DFT results

skippenite (Bi2Se2Te) in R-3m, two-dimensional structure, 2L / r2SCAN+D3(BJ) / ionization energy: 5.83 eV
CuPt-ordered InAlP2 in R3m, (11-20)-oriented surface, film 4.0 angstroms in thickness / GGA-PBEsol / ionization energy: 5.74 eV
Pb5 S1 Se4 in Immm, (100)-oriented surface, film 4.4 angstroms in thickness / GGA-PBE / ionization energy: 4.81 eV
2H-tin disulfide, two-dimensional structure, 3L / PBE+D3(BJ) / ionization energy: 6.68 eV; vs experiment: SnS2 (P-3m1): ionisation energy 6.44 eV (single crystal, 300 K, slight surface contamination, possible band bending, XPS)
Ga1 In1 O3, (100) slab, film thickness ~13 Å, plane indexed on the ordered lattice / GGA-PBE / ionization energy: 6.70 eV
Mo1 S3 Te1 W1 in Pmn21, two-dimensional structure, 2L / DFT-LDA (remark: doubtful) / ionization energy: 6.07 eV
Ge3 Si1 in P3m1, (11-20)-oriented surface, slab thickness 11.9 Å, H-passivated / HSE / ionization energy: 4.79 eV
ScGaAl2N4 in P4mm, (110) surface, 10.7 Å film / GGA-PBE / ionization energy: 4.09 eV
antimony telluride (Sb2Te3), two-dimensional structure / WC / ionization energy: 5.09 eV
Hf1 S4 Sn1 in Imma, (110)-oriented surface, film 7.7 angstroms in thickness / vdW-DF / ionization energy: 6.08 eV
ferroelectric orthorhombic hafnium oxide, (100)-oriented surface, film 10.4 angstroms in thickness / AM05 / ionization energy: 6.93 eV
tetragonal InTe in I4/mcm, (101) surface, 8.3 Å film / GGA-PBE / ionization energy: 4.47 eV
zinc-blende GaP in F-43m, (110) surface, 13.5 Å film / PBEsol+D3(BJ) / ionization energy: 5.31 eV; vs experiment: ionisation energy 5.98 eV (single crystal, (110) face, 1x1 surface)
Al1 In2 P3 in Cc, (010)-oriented surface, film 18.2 angstroms in thickness / DFT-LDA / ionization energy: 5.47 eV
In1 N5 Sc4 in Immm, (010)-oriented surface, film 6.8 angstroms in thickness / GGA-PBE / ionization energy: 3.82 eV
O1-nickel dioxide in P-3m1, two-dimensional structure, 3L / HSE / ionization energy: 9.38 eV
bronze-phase titanium dioxide, (001)-oriented surface, film 19.0 angstroms in thickness / HSE / ionization energy: 7.94 eV; vs experiment: TiO2 (P42/mnm): ionisation energy 7.36 eV (single crystal, (001) face, photoelectron spectroscopy)
Li2ScInO4 in I-4m2, (100) surface, 8.5 Å film / GGA-PBE / ionization energy: 5.27 eV
Cd1 Hg1 S1 Se1 in R3m, (11-20)-oriented surface, film 4.2 angstroms in thickness / DFT-LDA / ionization energy: 5.72 eV
rutile germanium dioxide in P42/mnm, (100)-oriented surface, film 6.6 angstroms in thickness / GGA-PBEsol / ionization energy: 8.48 eV
alpha-Ga2O3 in R-3c, (0001) surface, 4.5 Å film / PBE0@PBE / ionization energy: 7.84 eV
H1 Si3, two-dimensional structure, outermost H replaced by Cl / HSE / ionization energy: 6.31 eV
lanthanum yttrium sulfide (LaYS3) in P3m1, (11-20)-oriented surface, film 9.0 angstroms in thickness / GGA-PBEsol / ionization energy: 4.88 eV
zircon-type gadolinium vanadate, (110)-oriented surface, film 7.7 angstroms in thickness / LAK / ionization energy: 7.74 eV